Computed values

When Ga4S4TeSe (Imm2) is calculated with PET-OMAD-S+D3(BJ) (machine-learned potential), the bulk elastic modulus is 31 GPa. We ran hybrid DFT (HSE06) on ordered Ta0.5Nb0.5C (P-6m2) and found that its bulk elastic modulus is 267 GPa. When WPdCo (Cmcm) is calculated with DFT (PBEsol), the bulk elastic modulus is 284 GPa. We ran PET-OMAD-S (machine-learned potential) on In3GaSb4 (I-42m) and found that its bulk elastic modulus is 43 GPa. We ran PET-MAD-S 1.6 (machine-learned potential) on BaSrAuAs (F-43m) and found that its bulk elastic modulus is 42 GPa. When YGaSi2 (P4/mmm) is calculated with hybrid DFT (HSE06), the bulk elastic modulus is 83 GPa. When Ti5NbC2N4 (Amm2) is calculated with MACE-MPA-0 (machine-learned potential), the bulk elastic modulus is 233 GPa. When CdAt2 (P4_2/nmc) is calculated with DFT (LDA), the bulk elastic modulus is 17 GPa. When InFeF6 (P-1) is calculated with PBEsol0, the bulk elastic modulus is 17 GPa. We ran PET-OMAD-S (machine-learned potential) on delta-WN (P-6m2) and found that its bulk elastic modulus is 360 GPa. Measurements on it find a bulk modulus of 342 GPa (powder, hydrostatic volume compression). We ran PET-OMAD-S (machine-learned potential) on Hf3MoSi2 (Cmmm) and found that its bulk elastic modulus is 150 GPa. When LuCuOTe (P4/nmm) is calculated with SevenNet-0 (machine-learned potential), the bulk elastic modulus is 80 GPa. We ran DFT (PBEsol) on TaTiVN3 (P-6) and found that its bulk elastic modulus is 293 GPa. When WPt (P-1) is calculated with EAM (force field) (remark: doubtful), the bulk elastic modulus is 164 GPa. When ScZrGa4 (F-43m) is calculated with MACE-MPA-0 (machine-learned potential), the bulk elastic modulus is 131 GPa. We ran PET-MAD-S 1.6 (machine-learned potential) on SrGa2Bi (P4/mmm) and found that its bulk elastic modulus is 38 GPa. When ZrNbCN (P4/mmm) is calculated with DFT (r2SCAN), the bulk elastic modulus is 282 GPa. When Fe3CoNi2 (P4/mmm) is calculated with MACE-MPA-0 (machine-learned potential), the bulk elastic modulus is 160 GPa. When Er3InO (Pm-3m) is calculated with MACE-MPA-0 (machine-learned potential), the bulk elastic modulus is 78 GPa. When MgCdHgTe3 (P3m1) is calculated with DFT (PBEsol), the bulk elastic modulus is 40 GPa. When PbGe13 (I-4m2) is calculated with PET-OMat-S (machine-learned potential), the bulk elastic modulus is 52 GPa. When Hf4Ge4SeS3 (I4mm) is calculated with PET-OMat-S (machine-learned potential), the bulk elastic modulus is 119 GPa. We ran PET-OMAD-S (machine-learned potential) on Mg3BN3 (P6_3/m) and found that its bulk elastic modulus is 137 GPa. When Zr2InB2 (Cmmm) is calculated with hybrid DFT (HSE06), the bulk elastic modulus is 120 GPa. When V6Mo3TiCr2 (Immm) is calculated with DFT (PBEsol), the bulk elastic modulus is 219 GPa. We ran DFT (PBEsol) on ordered TiAsTe0.75Se0.25 (C2) (remark: doubtful: it relaxed to a cell whose proportions differ from the given one's by over 8%) and found that its bulk elastic modulus is 101 GPa. When In2BN2P (Imm2) is calculated with PET-OMat-S (machine-learned potential), the bulk elastic modulus is 121 GPa. When Ca2Rh2Ag (Immm) is calculated with DFT (PBEsol), the bulk elastic modulus is 84 GPa. We ran PET-OMAD-S (machine-learned potential) on ordered SnSi1.5Ge0.5C2 (R3m) and found that its bulk elastic modulus is 135 GPa. We ran DFT (r2SCAN) on NbPt (P4/mmm) and found that its bulk elastic modulus is 250 GPa. When ordered CsNa0.5Li0.5Te0.5Se0.5 (I2_12_12_1) is calculated with DFT (PBEsol), the bulk elastic modulus is 18 GPa. We ran DFT (PBEsol) on CaLaRh2 (Fm-3m) and found that its bulk elastic modulus is 90 GPa.